Simulation summary

Compound; Space group; Case; Theory; Mean atomic volume [Å³/atom]; measured
ordered Sc0.25Ga0.25Al0.5N; Pmm2; +1.5% biaxial strain in the (001) plane; r2SCAN; 12; -
TaMoRuPt; Pmmm; -; OFR2; 15; -
NbAu3; P4/nmm; -; MS0; 17; -
Ta2W2Mo; C2/m; -; EAM (force field); 17; -
NiSc2O; R3m; -; PBEsol; 14; -
L12 Ni3Pd; Pm-3m; -; EAM (force field); 12; -
MoP; P-6m2; +2.4% uniaxial strain along [1-100]; r2SCAN+SOC; 15; unstrained MoP (P-6m2): volume = 14.35 Å³/atom (diffraction)
HfFe5; F-43m; at 7.5 GPa; PBEsol; 12; -
Zn4SSeTe2; Pmm2; -; r2SCAN; 21; -
Mg2GeO4; Imma; -; rigid-ion Morse (force field); 11; Mg2GeO4 (Fd-3m): volume = 10.01 Å³/atom (diffraction)
alpha-CO; P213; at 1.5 GPa; rVV10; 17; -
ferroelectric NaNO2; -; at 5 GPa; PBEsol; 12; NaNO2 (Imm2) at ambient pressure: volume = 13.00 Å³/atom (30 K, diffraction)